Fe6Ga (space group R-3m, rhombohedral), (10-14) slab | r2SCAN | surface formation energy: 2.32 J/m^2
CdI2-type HfTe2 | r2SCAN+rVV10 | crystal density: 7.77 g/cm3 | energy above the convex hull of competing phases: -124 meV per atom | cohesive energy: 4.87 eV per atom | DOS at EF: 0.13 per eV per atom
C40 VSi2 (space group P6_422, hexagonal) | PBEsol | crystal density: 4.77 g/cm3 | energy above the convex hull of competing phases: -208 meV per atom | DOS at EF: 0.70 per eV per atom [expt.: density = 4.6 g/cm³ (300 K)]
Na6Zn4O6(O2) (space group P-1, triclinic) | r2SCAN+rVV10 | mean atomic volume: 12.9 Å³/atom
Pd8N (space group Fm-3m, cubic) | r2SCAN | mean atomic volume: 14.2 Å³/atom
Y2PS (space group I4_1/amd, tetragonal) | r2SCAN+rVV10 | magnetic moment: 0.00 Bohr magnetons per atom
Mg3In2Se6 (space group R3, rhombohedral) | r2SCAN+rVV10 | formation energy from the elements: -1.08 eV per atom
wurtz-kesterite Ag2ZnSiS4, (010) slab | r2SCAN+rVV10 | electron affinity Eea calculated with a semilocal XC functional: 3.96 eV | ionization energy (IE) calculated with a semilocal XC functional: 6.21 eV
Ca2In (space group Pnma, orthorhombic) | r2SCAN | mean atomic volume: 32.1 Å³/atom [expt.: volume = 32.53 Å³/atom (diffraction)]
HfMnSb2 (space group P-3m1, trigonal) | r2SCAN | shear modulus μ: 43 GPa | modulus of elasticity in tension: 106 GPa
Ag3TaS4 (space group P-43m), neutral Ag vacancy | r2SCAN | total magnetic moment change ΔM upon vacancy formation: 0.00 μB
Ba2V3O9 (space group P21) | r2SCAN+U | compression modulus: 54 GPa
Cs2Th3Te6 (space group C2/m) | PBEsol | compression modulus: 24 GPa
Mg4RuIn8Sn3As16 (space group I-4m2, tetragonal) | r2SCAN+rVV10 | formation energy from the elements: -0.32 eV per atom
Sm2W3Si4 (space group P2_1/c, monoclinic), (110) slab | r2SCAN | E_vac − EF: 2.68 eV
AlB2-type ScB2 (space group P6/mmm, hexagonal) | r2SCAN | elongation of the equilibrium crystal shape: 1.02 | flatness of the equilibrium crystal shape: 1 | Wulff-shape surface energy Σγ_hkl A_hkl/ΣA_hkl: 2.53 J/m^2 | E_f of a 5 nm nanoparticle: -0.696 eV per atom | equilibrium morphology sphericity: 0.92 | area fraction of {0001} facets in the Wulff shape: 0.0 %